With DFT-PBEsol, we obtain for ordered Ta$_{0.6}$Nb$_{0.4}$Si (space group #71) a density of states within about 0.4 eV of the Fermi level of 0.617 states/eV per atom. With MACE-MPA-0 (machine-learned potential), we obtain for the (110) surface of MgMnN2 (space group I-42d) (4.8 Å film) a surface energy of 1.2 J/m2. With PET-OMat-S (machine-learned potential), we obtain for PtNiGeSi (space group #11) a lowest optical phonon at the zone centre (negative if imaginary) of 77.24 cm⁻¹. Calculations on a sheet of ordered HfSTe$_{0.25}$Se$_{0.75}$ with HSEsol (remark: doubtful) yield an electron affinity of 4.8 eV. With PBE0, we obtain for K$_{8}$SnPbI$_{12}$ (space group #10) a calculated band gap of 4.0 eV. Calculations on an Al$_{Si}$ center (site 1 of 3) in ordered Ge$_{0.625}$Si$_{0.375}$ (space group #160) (substitution level 1/12) with DFT-r2SCAN (remark: doubtful: it includes the strain energy of another functional's geometry) yield a substitution energy of 0.4 eV. Calculations on Ba4Mg2In2Si3Ge (space group Fmm2) with revPBE+D3(BJ) yield a density of states within about 0.4 eV of the Fermi level of 0.470 states/eV per atom. With DFT-PBEsol, we obtain for Co2SiGe (space group P4/mmm) a density of states within about 0.4 eV of the Fermi level of 0.691 states/eV per atom, a spin polarisation near the Fermi level of -32.32 %, a largest spin moment on one atom of 0.575 μB and an energy of mixing from CoSi and CoGe in the Pm-3m structure of 36.47 meV/atom. With SCAN, we obtain for the (11$\bar{2}$0) surface of ordered Sc$_{0.5}$Al$_{0.5}$N (space group #187) (7.0-Å-thick slab) an electron affinity of 2.1 eV. With PBE+D3(BJ), we obtain for zinc-blende ZnSe (space group #216) a volume of 23 Å³/atom. In the lab, it shows a volume of 22.55 Å³/atom (diffraction). Calculations on the (110) surface of TiNbRu$_{2}$ (space group #123) (4.3-Å-thick slab) with PW91 (remark: doubtful) yield a density of states within about 0.2 eV of the Fermi level of 0.847 states/eV per atom. Calculations on the (001) surface of scheelite-type LuVO4 (space group I41/a) (5.5 Å film) with DFT-PBE yield an electron affinity of 4.4 eV.